Computed values

Crystal, Symmetry, System, Theory, Remark, Result, lab value
ordered HgS0.5Se0.5, "P-4m2, tetragonal", "uniaxial [001] strain of +1%, laterally clamped", PET-MAD-S 1.6 (machine-learned potential), without LO-TO splitting, ω_max(Γ) 215 cm-1, -
InGaPAs, "R3m, rhombohedral", biaxially strained by +1.5% in the (0001) plane, PET-MAD-S 1.6 (machine-learned potential), without LO-TO splitting, ω_max(Γ) 316 cm-1, -
NaYbS2, R-3m, -, SevenNet-0+D3(BJ) (machine-learned potential), -, volume 22 Å^3/atom, "volume = 21.68 Å³/atom (293 K, diffraction)"
ordered CdS0.5Se0.5, "P3m1, trigonal", -, PET-OMAD-S (machine-learned potential), -, E_f -0.6 eV/atom, -
ZnCd2S2Se, P3m1, -, PBE, -, computed electronic band gap 1.0 eV, -
ordered Na0.5Li0.5S, "P63/mmc, hexagonal", "ε_[1-100] = -0.8%, uniaxial", PET-OMAD-S (machine-learned potential), -, energy relative to the unstrained structure 0.165 meV/atom; axial stress under uniaxial loading (tensile positive) -0.349 GPa, -
Ga3As2Sb, "Imm2, orthorhombic", biaxially strained by -3% in the (100) plane, PBE, doubtful: the gap is so narrow that the bands may be crossed or inverted, computed electronic band gap 0.1 eV, -
CsNaAu2, P4/mmm, -, PBE, -, average DOS within approximately ±0.2 eV of the Fermi level 0.078 states/eV per atom; shear modulus (VRH average) 9.35 GPa; VRH-averaged elastic modulus E 23.70 GPa; c11 25.50 GPa; c12 11.59 GPa; c13 9.00 GPa, -
gamma-SnF2, -, -, PBEsol, doubtful, a-axis length 5.049 Å, -
cubic SrTiO3, -, "ε_[110] = +1.6%, uniaxial", rigid-ion Morse (force field), -, volume 12 Å^3/atom, unstrained SrTiO3 (Pm-3m): volume = 11.91 Å³/atom (diffraction)
VTa2NbN4 (vanadium tantalum niobium nitride), "P3m1, trigonal", constrained to the ZrTa2NbN4 lattice, PBE, -, "mean nearest-neighbour (NN) spacing 2.002 Å; ⟨dNN⟩ (V site, 4-fold coordination) 1.982 Å", -
CsMoO3 (cesium molybdenum oxide), "Pm-3m, cubic", constrained to the CsMoF3 lattice, PBE, -, total magnetic moment per atom 0.0 μB/atom, -